K2MgFe(CN)6 (P21/c): calculated and measured properties

Volume. Calculations give 15.6 Å³/atom with r2SCAN meta-GGA. Measurements give 15.98 Å³/atom (298 K, diffraction).